Computed values

[r2SCAN+rVV10 with HSE06 band edges] GeSb2Te4 (space group #160), nickel substituting for germanium (Ni_{Ge}), Δμ at the growth limit of lowest defect ΔH_f: formation energy with Fermi level in mid gap = 0.88 eV
[r2SCAN meta-GGA] Si-I, selenium-gold pair (Se_{Si}–Au_{Si}): lowest energy found relative to the nearest pair (charge -1, 3.85 Å apart) = 0.84 eV, lowest energy found relative to the nearest pair (charge -1, 4.52 Å apart) = 1.18 eV
[HSE06 hybrid DFT] rutile SnO2 (space group P42/mnm), C on O's site: metastable transition level above valence band (+3/+2) = 0.83 eV, metastable transition level below conduction band (+3/+2) = 2.01 eV, metastable transition level above valence band (0/-1) = 2.10 eV, metastable transition level below conduction band (0/-1) = 0.74 eV
[HSE06 hybrid DFT] MgGaVO4 (space group #74), (001)-oriented surface, Ga termination above V2O4, from the bulk band edges: electron affinity = 2.6 eV
[PBE0] alpha-quartz SiO2 (space group #154), copper-carbon pair (Cu_{i}–C_{Si}) (remark: C_Si–Cu_i(-2) can rearrange into a lower defect; the host may rearrange around C_Si–Cu_i(-2); some electrons of C_Si–Cu_i(-2) may be the host's own; C_Si–Cu_i(-3) can rearrange into a lower defect; the host may rearrange around C_Si–Cu_i(-3); some electrons of C_Si–Cu_i(-3) may be the host's own; C_Si–Cu_i(-3) may not be converged; C_Si–Cu_i can rearrange into a lower defect): transition level above valence band (-2/-3) = 8.10 eV
[r2SCAN meta-GGA] Ba0.125Sr0.875Cu2O2 (space group I41/amd), random alloy: volume = 15 Å³ per atom
[r2SCAN with HSE06 band edges] HfO2 (space group #29), lithium substituting for hafnium (Li_{Hf}): unpaired electrons (charge +1) = 0.00, unpaired electrons (charge 0) = 1, unpaired electrons (charge -1) = 0.00, unpaired electrons (charge -3) = 0.00
[r2SCAN+rVV10 with HSE06 band edges] 2H-WSe2 (space group #194), cobalt substituting for tungsten (Co_{W}), Δμ at the growth limit of lowest defect ΔH_f: formation energy with Fermi level at valence band top (charge +2) = 2.58 eV, formation energy with Fermi level at valence band top (charge +1) = 2.26 eV, formation energy with Fermi level at valence band top (charge 0) = 2.37 eV, formation energy with Fermi level at valence band top (charge -1) = 3.13 eV, formation energy with Fermi level at valence band top (charge -2) = 4.19 eV, formation energy with Fermi level at valence band top (charge -3) = 6.09 eV
[r2SCAN meta-GGA] Mn3Ni (space group #194), (0001)-oriented surface, Mn3Ni termination above Mn3Ni: surface energy = 1.8 J/m²
[HSE06 hybrid DFT] Ag2CdO4 (space group #88), cobalt substituting for cadmium (Co_{Cd}): transition level above valence band (+1/0) = 0.99 eV, transition level below conduction band (+1/0) = 1.16 eV
[HSE06 hybrid DFT] Ca2BeSi2O7 (space group P-421m), (100) surface, ending in CaO over SiO, from the bulk band edges: electron affinity = -1.3 eV
[r2SCAN+rVV10] KZnAs (space group P63/mmc), (11-20) surface, ending in KZnAs over KZnAs: surface energy = 0.7 J/m²
[r2SCAN meta-GGA] wurtz-stannite Ag2CdSiS4, (110)-oriented surface, Cd termination above S: outer atoms move out from slab middle (Cd) = -0.71 Å
[HSE06 hybrid DFT] La2Zr2O7 pyrochlore, niobium substituting for zirconium (Nb_{Zr}): transition level above valence band (-2/-3) = 5.05 eV, transition level below conduction band (-2/-3) = 0.56 eV
[HSE06 hybrid DFT] BiCuW2O8 (space group P-1), (010) surface, ending in half a plane of BiCu over O, from the bulk band edges: electron affinity = 2.1 eV
[r2SCAN meta-GGA] fluorite EuF2: volume = 16 Å³ per atom [experiment: volume 16.23 Å³/atom (diffraction)]